Co8 Hf2 Nb1 Sc1 [R3m, #160] was studied in DFT (r2SCAN), where its cell volume per atom equals 13.4 A^3/atom. tetragonal BaNi<sub>2</sub>As<sub>2</sub> was studied in DFT (r2SCAN), where its cell volume per atom equals 20.1 A^3/atom. Mg3BeS4 [I-42m] was studied in hybrid DFT (HSE06), where its cell volume per atom equals 20.4 A^3/atom. Within DFT (r2SCAN), B1 Pt1 [P6<sub>3</sub>/mmc, #194] is found to have a cell volume per atom of 11.0 A^3/atom. When it is measured, the volume is 9.91 Å³/atom (diffraction). Within r²SCAN+rVV10, Sb2O3 [Pccn] is found to have a cell volume per atom of 16.3 A^3/atom. Measurements on it find a volume of 16.56 Å³/atom (diffraction). Within DFT (r2SCAN), PbZr2O6 [P21/c] is found to have a cell volume per atom of 12.3 A^3/atom. Within DFT (r2SCAN), Fe7Ge4 [R-3m] is found to have a cell volume per atom of 13.0 A^3/atom. Within r²SCAN+rVV10, AuHg2 [P63/mmc] is found to have a cell volume per atom of 21.0 A^3/atom. Within DFT (r2SCAN), Al17 Gd8 N3 O45 Si3 Y4 [P1, #1] is found to have a cell volume per atom of 11.0 A^3/atom. Within r²SCAN+rVV10, Ge3 Li6 Pd4 Pt4 Rh4 Si3 [C2/m, #12] is found to have a cell volume per atom of 12.8 A^3/atom. B3 K1 O7 Se1 [P2<sub>1</sub>/c, #14] was studied in hybrid DFT (HSE06), where its cell volume per atom equals 15.6 A^3/atom. Within DFT (r2SCAN), Rb12 S24 Sn1 Zn17 [C2, #5] is found to have a cell volume per atom of 24.5 A^3/atom. Within DFT (r2SCAN), Sr1 Zn4 [I4/mmm, #139] is found to have a cell volume per atom of 20.0 A^3/atom. Within DFT (r2SCAN), Ga1 Se2 Sn3 Te2 Zr4 [P-42m, #111] is found to have a cell volume per atom of 22.6 A^3/atom. Within DFT (r2SCAN), Co1 Ge2 Pt1 [P2<sub>1</sub>/m, #11] is found to have a cell volume per atom of 14.6 A^3/atom. S3 Sb2 [R-3m, #166] was studied in HSE06+D3, where its cell volume per atom equals 23.0 A^3/atom. When S3 Sb2 (Pnma) is measured, the volume is 24.38 Å³/atom (293 K, diffraction). Ba3Hf2O6(O2) [C2/m] was studied in hybrid DFT (HSE06), where its cell volume per atom equals 15.1 A^3/atom. Within PBE0, rock-salt BaTe [Fm-3m, #225] is found to have a cell volume per atom of 43.7 A^3/atom. In the lab, it shows a volume of 42.62 Å³/atom (diffraction). Within r²SCAN+rVV10, NbVO5 [Pnma] is found to have a cell volume per atom of 16.4 A^3/atom. Al2 B1 Mn3 [P4<sub>1</sub>32, #213] was studied in DFT (r2SCAN), where its cell volume per atom equals 12.1 A^3/atom. Fe1 O4 Ta1 [P2/c, #13] was studied in hybrid DFT (HSE06), where its cell volume per atom equals 10.9 A^3/atom. BN [P63/mmc] was studied in DFT (r2SCAN), where its cell volume per atom equals 9.3 A^3/atom. In the lab, it shows a volume of 9.04 Å³/atom (diffraction). Within DFT (r2SCAN), Cu1 Nb1 O6 W1 [P-42<sub>1</sub>m, #113] is found to have a cell volume per atom of 11.7 A^3/atom. Ge1 Mg3 O12 Ti4 [R-3, #148] was studied in DFT (r2SCAN), where its cell volume per atom equals 11.4 A^3/atom.